Computed values

Zr2VCN2 in Imm2, (010) surface, 4.5 Å film | AM05 (remark: doubtful: it includes the strain energy of another functional's geometry) | surface formation energy: 1.48 J/m²
La3FeAu in C2/m, (010) surface, 5.7 Å film | WC | density of states N(E) averaged over approximately EF ± 0.2 eV: 0.966 states/eV per atom | maximum atom-resolved spin moment: 0.001 Bohr magnetons
WSTe in Imm2, atomically thin sheet, 2 layers | HISS | computed band gap Eg: 1.60 eV
CdHg4S2Se3 in Cm | r²SCAN | energy of mixing ΔE_mix (reference states: Cd5S2Se3 and Hg5S2Se3, both in space group Cm): -3.237 meV/atom
D022 TaPd3, Zn_Pd (site 1 of 2), 1 in 27 | HSE | substitutional energy: 0.49 eV
Ba3V2O8 in R-3m, Na substituting for Ba (6-fold site), 1 in 6 | HSE | computed maximum bandgap in the neighbourhood of the Fermi energy: 4.644 eV | computed HOMO-LUMO gap: 0.000 eV | total spin moment ms of the cell: 1 Bohr magnetons | maximum atom-resolved spin moment: 0.314 Bohr magnetons; vs experiment: undoped Ba3V2O8 (R-3m): optical gap = 3.57 eV (powder, diffuse reflectance edge)
Ga2BN3 in Imm2, neutral Ga-on-N antisite (next to 1 B), 30-atom cell, from the pure elements | r²SCAN | formation energy E_f: 7.30 eV
ZnAl4GeN6 in Cm, neutral Al vacancy (site 1 of 2), 36-atom cell, from the pure elements | MACE-MPA-0+D3(BJ) (machine-learned potential) | formation energy E_f: 7.74 eV